Computed values

[r²SCAN] Eu(NH2)2 (I4_1/amd): cell volume per atom = 11.4 A^3/atom
[r²SCAN] Li-Ti-Ru-Ga compound LiTiRuGa (F-43m): cell volume per atom = 13.9 A^3/atom
[r2SCAN+U] iron vanadium oxide (Fe3V5O12) (R3): cell volume per atom = 10.1 A^3/atom
[r²SCAN] K3SbSe4 (R3c): cell volume per atom = 32.7 A^3/atom [experimental value: volume = 31.74 Å³/atom (diffraction)]
[r2SCAN0] CrVO4-type InPO4 (Cmcm): cell volume per atom = 11.9 A^3/atom [experimental value: volume = 11.75 Å³/atom (diffraction)]
[r²SCAN] calcium scandium nitride (Ca3Sc5N7) (R3m): cell volume per atom = 13.5 A^3/atom
[r²SCAN] ThUSb2S2 (P4/nmm): cell volume per atom = 25.1 A^3/atom
[r²SCAN] yttrium iron nitride (Y2FeN3) (Immm): cell volume per atom = 12.6 A^3/atom